Mg3CdTe4 [#215], -0.5% uniaxial deformation along [111] / SCAN / computed smallest direct gap 2.267 eV; vs expt.: Mg3CdTe4 (alloy, F-43m): band gap 2.8 eV (film)
Ta2WRh [Fm-3m] / DFT (r2SCAN) (remark: without LO-TO splitting) / top optical phonon 192 cm-1
Mn2FeMoO6 [#146] / optB88-vdW (remark: doubtful) / density of states within about 0.2 eV of the Fermi level 0.670 states/eV per atom / spin polarisation near the Fermi level -50.05 % / largest spin moment on one atom 3.653 μB; vs expt.: ordered moment 4 μB (for Mn, 10 K, powder neutron diffraction)
MgCu4Tl [#216] / SG4 / density of states within about 0.2 eV of the Fermi level 0.441 states/eV per atom / shear modulus (Hill average) 31.48 GPa / Young's modulus (Hill average) 86.10 GPa / elastic constant C11 142.3 GPa / elastic constant C12 91.15 GPa / elastic constant C44 36.17 GPa